Calculated properties

formula  space group  system  method  remark  result  experiment
As1 In2 N1  R3m  Hᵢ⁰, biaxial ε∥ = -2%, (0001) plane in the ordered lattice's basis, cell size 28 atoms, μi at pure-element values  DFT (PBE)  -  energy of formation -0.12 eV  -
Br3 Cl3 Ti1 Zr1  P31m  V_Cl⁰, 24-atom simulation cell  PBE+D3(BJ)  -  average DOS within approximately ±0.4 eV of the Fermi level 0.432 states/eV per atom; near-EF spin polarization 59.39 %; total spin magnetic moment of the cell 2.431 μ_B; maximum local spin moment 0.747 μ_B  -
Si2GeO6  C2  -  DFT (PBEsol)  -  average ε∞ 2.676; mean long-wavelength refractive index 1.636  -
Ga1 In1 S2  -  sheet  DFT (PBEsol)  doubtful  VBM depth below vacuum 6.56 eV  -
C3 La2  I4̄3d  V_La⁰, supercell of 40 atoms, under lanthanum-rich conditions  PBE+D4  doubtful: it includes the strain energy of another functional's geometry  energy of formation 2.47 eV  -
Co1 Fe1  P6̄m2  -  DFT (PBEsol)  -  mean atomic volume 9.8 Å3/atom  Co1 Fe1 (Pm-3m): volume = 11.66 Å³/atom (diffraction)
InGaAl4Sb6  P3m1  neutral Al-on-Sb antisite (site 4 of 6), 36-atom cell  DFT (PBE)  -  average outward breathing displacement of the defect's nearest neighbours -0.134 Å; greatest distance moved by any host atom 0.168 Å  -
Ni1 Ru1 Si2  P2₁  (0 0 1) surface plane, 9.1 Å thick film  DFT (PBEsol)  -  surface energy γ 2.14 J/m^2  -
Cd2SSe  P-4m2  -  Stillinger-Weber (force field)  -  B0 57 GPa  -
C2 N1 Nb2 Ta4  P1  -  MACE-MPA-0 (machine-learned potential)  -  mean atomic volume 13.9 Å3/atom  -
Cs4CdAsP  R3m  Bi substituting for Cd, 1 in 4  DFT (PBEsol)  -  total spin magnetic moment of the cell 1 μ_B; maximum local spin moment 0.108 μ_B  -
In2Al2AsSb3  Pm  Ge substituting for Al (site 1 of 4), 1 in 8  PBE+D3  -  computed HOMO-LUMO gap 0.000 eV  -
Al2 Cu3  C2/m  (0 0 1) surface plane, 8.5 Å thick film  EAM (force field)  -  surface energy γ 1.56 J/m^2  -
beta-BeO  -  V_Be⁰, 32-atom simulation cell  DFT (r2SCAN)  -  total spin magnetic moment of the cell 2 μ_B; maximum local spin moment 0.403 μ_B  -
Al1 As1 In1 Sb1  R3m  (112̄0) surface plane, 7.8 Å thick film  DFT (LDA)  -  average DOS within approximately ±0.2 eV of the Fermi level 0.274 states/eV per atom  -
rhombohedral BN  -  sheet, 4-layer  DFT (r2SCAN)  doubtful  EA 1.09 eV  BN (cubic, F-43m): electron affinity = -0.3 eV
Ca3 Mn1 O4  C2/m  (0 1 0) surface plane, 6.6 Å thick film  MACE-MPA-0+D3(BJ) (machine-learned potential)  -  surface energy γ 1.68 J/m^2  -
In2 Se1 Te1  P3m1  sheet, 1 monolayer  r2SCAN+D3(BJ)  -  formation energy -0.48 eV atom⁻¹  -
C1 Mo2 N1 Ta2  I4̄m2  W_Mo, 1 of 10 replaced  DFT (r2SCAN)  -  average DOS within approximately ±0.4 eV of the Fermi level 0.421 states/eV per atom  -
Cd1 Hg1 Te2  R3m  (112̄0) surface plane, 9.2 Å thick film  DFT (PBE)  -  VBM depth below vacuum 5.03 eV  -
Cs1 K3 O4 Tl4  P1  -  DFT (r2SCAN)  -  average electron effective mass 0.44 mₑ  -
In3PAs2  P3m1  (11-20) surface, 6.4 Å film  hybrid DFT (HSE06)  -  VBM depth below vacuum 5.39 eV  -
Cd1 Hg2 Te3  Imm2  (0 1 0) surface plane, 6.9 Å thick film  DFT (r2SCAN)  doubtful: it includes the strain energy of another functional's geometry  surface energy γ 0.17 J/m^2  -
K  -  (111) film, around 12 Å in thickness  DFT (LDA)  doubtful  average DOS within approximately ±0.2 eV of the Fermi level 0.870 states/eV per atom  -